Simulation summary

At the GGA-PBE level, orthorhombic Fe$_{2}$NiB$_{3}$ (Cmcm) (-1.5% equibiaxial strain in (001)) shows a density of states within about 0.4 eV of the Fermi energy of 0.521 states/eV per atom, a degree of spin polarisation around E$_{F}$ of -17.38 %, a maximum local spin moment of 0.627 μ_B, a strain energy per atom of 4.132 meV/atom and a half-trace of the in-plane stress tensor (compression negative) of -6.013 GPa. At the HSE06@PBE level, trigonal As$_{2}$O$_{3}$ (P$\bar{3}$m1) shows a calculated bandgap of 1.76 eV. As measured, As2O3 (monoclinic, P21/c) has a band gap of 4.0 eV. At the DFT-LDA level, trigonal ordered Mg$_{0.5}$Zn$_{0.5}$O (P3m1) shows a low-frequency dielectric constant of 7.4. According to HSE06@PBE, normal spinel Mg2SnO4 (Fd-3m) has a calculated bandgap of 3.71 eV. At the AM05 level, orthorhombic SnSi$_{5}$C$_{4}$Ge$_{2}$ (Pmm2) (remark: doubtful: it includes the strain energy of another functional's geometry) shows a formation enthalpy of 0.30 eV per atom. At the PW91+SOC level, tetragonal Sc$_{2}$ZnSn (P4/mmm) (at the lattice parameters of Sc$_{2}$ZnPb) shows a density of states within about 0.2 eV of the Fermi energy of 0.617 states/eV per atom and an average electron speed at the Fermi level of 3.127 10⁵ m/s. According to DFT-LDA, cubic PbGe (F$\bar{4}$3m) has a mass per unit volume of 7.585 g/cm³, a mean nearest-neighbour (NN) spacing of 2.710 Å, a lattice parameter a of 6.258 Å and an average Pb-site bond length (4 nearest neighbors) of 2.710 Å. At the HSE06@PBE level, Ge3ZrO8 (Amm2) shows a calculated direct band gap of 3.659 eV. At the GGA-PBE level, trigonal ordered CdSe$_{0.25}$Te$_{0.75}$ (P3m1) (-1% equibiaxial strain in (0001)) shows a strain energy per atom of 1.495 meV/atom and a half-trace of the in-plane stress tensor (compression negative) of -0.672 GPa. According to DFT-LDA, tetragonal SnF$_{4}$ (I4/mmm) (+0.8% equibiaxial strain in (001)) has an effective mass of electrons of 0.54 m_0. At the GGA-PBEsol level, tetragonal FeF$_{2}$ (P4$_{2}$/mnm) (remark: doubtful: the cells may differ in a second way, such as a distortion that only some of them made, so their differences needn't come from the stated change) shows a softest optical mode frequency at q = 0 (negative if unstable) of 42.52 cm⁻¹. At the GGA-PBEsol level, monoclinic ordered Sn$_{0.75}$Si$_{0.25}$O$_{2}$ (C2/m) shows a mass per unit volume of 6.444 g/cm³, a mean nearest-neighbour (NN) spacing of 1.903 Å, a lattice parameter a of 9.126 Å, a b of 6.181 Å, a c-axis length of 4.680 Å and a lattice parameter β (conventional cell) of 90.09 deg. According to GW (G0W0 from PBE), trigonal ZrSnS$_{2}$Se$_{2}$ (P3m1) (uniaxial [1$\bar{1}$00] strain of +2%) has a calculated direct band gap of 1.739 eV. At the EAM (force field) level, rhombohedral AgCuAl$_{2}$ (R3m) (+1% equibiaxial strain in (11$\bar{2}$0)) shows a strain energy per atom of 1.521 meV/atom and a half-trace of the in-plane stress tensor (compression negative) of 1.535 GPa. At the HSEsol level, trigonal Ga$_{8}$Te$_{2}$Se$_{3}$S$_{3}$ (P3m1) shows a calculated bandgap of 1.24 eV. At the GGA-PBEsol level, zinc-blende BSb shows an effective mass of electrons of 0.32 m_0. According to GGA-PBE, tetragonal Mn$_{2}$ReCSn (P4/mmm) (-0.5% equibiaxial strain in (001)) has a density of states within about 0.2 eV of the Fermi energy of 0.551 states/eV per atom, a degree of spin polarisation around E$_{F}$ of -25.46 % and a maximum local spin moment of 1.366 μ_B. According to DFT-LDA, monoclinic ordered Sn$_{0.25}$Ge$_{0.75}$S (Pm) has an atomic volume of 19.9 Å3/atom. According to GLLB-SC, trigonal Ga$_{5}$AlP$_{6}$ (P3m1) (uniaxial [1$\bar{1}$00] strain of +1%) has an effective mass of electrons of 0.19 m_0. According to GGA-PBEsol, tetragonal ordered Mg$_{0.75}$Zn$_{0.25}$O (P4/mmm) (at a pressure of 10 GPa) has a calculated bandgap of 2.84 eV. At the rev-vdW-DF2 level, trigonal ordered AlSe$_{0.75}$S$_{0.25}$ (P3m1) shows an atomic volume of 24.4 Å3/atom. At the GGA-PBEsol level, cubic K$_{2}$PtI$_{6}$ (Fm$\bar{3}$m) shows an atomic volume of 37.6 Å3/atom. In the lab, K2PtI6 (P4/mnc) shows a volume of 37.90 Å³/atom (diffraction). According to GGA-PBE, a 2D sheet of WPI (biaxially strained in plane by +1.5%) has a softest optical mode frequency at q = 0 (negative if unstable) of 75.91 cm⁻¹. At the GGA-PBE level, rhombohedral GaBP$_{2}$ (R3m) shows a hole eff. mass (directional harmonic avg.) of 0.264 m_0, an arithmetic mean of the Voigt and Reuss shear moduli of 78.10 GPa, an E$_{VRH}$ of 187.0 GPa, an elastic modulus C$_{11}$ of 199.2 GPa and an elastic modulus C$_{12}$ of 46.58 GPa.